crystal & symmetry & system & functional & remark & result & experimental value \\
\hline
Cd1 Se1 & Pmmn & (100) face, 4.3 Å film & HISS & - & ionization potential 6.77 eV & Cd1 Se1 (wurtzite, P63mc): ionisation energy 6.5 eV \\
F12 Mo2 Nb1 V1 & I4/mmm & - & r2SCAN & not the ground state & theoretical electronic band gap 0.00 eV & - \\
C1 O2 Zr6 & - & thin (10-10)-oriented layer, about 15 Å thick (on the ordered crystal's own axes) & vdW-DF3-opt2 & - & theoretical electronic band gap 0.00 eV & - \\
Co2 O4 Zn1 & I41/amd & cadmium dopant on a cobalt site, 1 in 8 & HSE06 & - & theoretical largest energy gap near the Fermi level 2.170 eV; theoretical HOMO-LUMO gap 0.269 eV; total magnetic moment per cell 1 Bohr magnetons; largest single-site spin moment (m_max) 0.156 Bohr magnetons & Co2 O4 Zn1 (Fd-3m): band gap 1.3 eV (film, x-ray photoemission and absorption with optical spectroscopy) \\
CoCuAl2 & Fm-3m & Zn substituting for Cu, 1 in 8 & PBEsol & - & DOS near EF (about ±0.4 eV) 0.510 states/eV per atom & - \\
Pt2 Se8 Sn1 Ti1 & Cm & 2D sheet, 1 layer & optB88-vdW & - & ionization potential 5.62 eV & - \\
Sn3 Ti5 & P63/mcm & beryllium dopant on a tin site, 1 in 12 & PET-OMat-S (machine-learned potential) & - & substitution energy 1.17 eV & - \\
Co1 Cu3 Sc4 & P4/mmm & (110) face, 4.5 Å film & r2SCAN & doubtful & E_vac − EF 3.49 eV & - \\
Ba2 Pd1 Sr3 & Immm & - & BEEF-vdW & - & DOS near EF (about ±0.2 eV) 0.974 states/eV per atom & - \\
Bi1 Cu7 O12 & Im-3 & - & r2SCAN & - & cell parameter a 7.269 angstrom & - \\
Ir5GaAl4 & P4/mmm & neutral Al vacancy (site 2 of 2), 40-atom cell, from the pure elements & LDA & doubtful: it includes the strain energy of another functional's geometry & energy of formation 2.07 eV & - \\
Be2 Mg4 S1 Se2 Te3 & Cm & - & PET-OMAD-S (machine-learned potential) & - & G_VRH 16.09 GPa; Hill Young's modulus EH 43.30 GPa; maximum zone-centre vibrational frequency of the computational cell 513.2 1/cm; formation energy referenced to the Cm phases of BeMg2Te2Se and BeMg2SeS2 -6.564 meV atom⁻¹; Voigt-Reuss-Hill Poisson ratio ν_VRH 0.345; speed of sound (longitudinal, polycrystalline) 4.256 km s⁻¹ & - \\